Q: What does optB86b-vdW give for SrFe2As2 [I4/mmm, No. 139]?
A: The spin moment at the Fe site is 1.65 μ_B.
Experiment gives it an ordered moment of 1.01 μB (for Fe, in the slightly orthorhombic phase below 205 K, at 1.5 K, by neutron diffraction, on a powder).

Task: estimate the r2SCAN+D3 result for tetragonal Fe2B [I4/mcm, No. 140].
Answer: spin moment at the Fe site 2.42 μ_B
In the lab, it shows an ordered moment of 1.9 μB (tetragonal CuAl2-type, for Fe).

Task: estimate the revPBE+D3 result for Fe2BP3O12 [P63/m, No. 176] (remark: D3 may have made this false).
Answer: spin moment at the Fe site 3.77 μ_B

Q: What does r2SCANh give for LuFe2O4 [R-3m, No. 166]?
A: The spin moment at the Fe site is 3.65 μ_B.

Task: estimate the hybrid DFT (HSE06) result for FeSO4 [Pnma].
Answer: spin moment at the Fe site 3.44 μ_B
Experiment gives FeSO4 (orthorhombic, Cmcm) an ordered moment of 4.1 μB (for Fe, 4.2 K).

Task: estimate the BEEF-vdW result for chalcopyrite CuFeS2.
Answer: spin moment at the Fe site 3.13 μ_B
Experiment gives it an ordered moment of 3.57 μB (for Fe, at 4.2 K, by neutron diffraction, on a powdered natural specimen).

Q: What does r2SCANh give for filled skutterudite PrFe4P12 (remark: 4f moments left out)?
A: The spin moment at the Fe site is 0.16 μ_B.

Q: What does B3LYP give for Fe2MnGa [Fm-3m, No. 225]?
A: The spin moment at the Fe site is 2.97 μ_B and the spin moment at the Mn site is 3.95 μ_B.

Q: What does RPBE give for FeBr2 [P-3m1] (remark: it relaxed far from the starting structure)?
A: The spin moment at the Fe site is 3.53 μ_B.
Measurements on FeBr2 (P-3m1) find an ordered moment of 4.2 μB (for Fe, 4.2 K).

Q: What does RPBE give for PbFe12O19 [P63/mmc]?
A: The spin moment at the Fe site is 3.64 μ_B and the spin moment at the O site is 0.41 μ_B.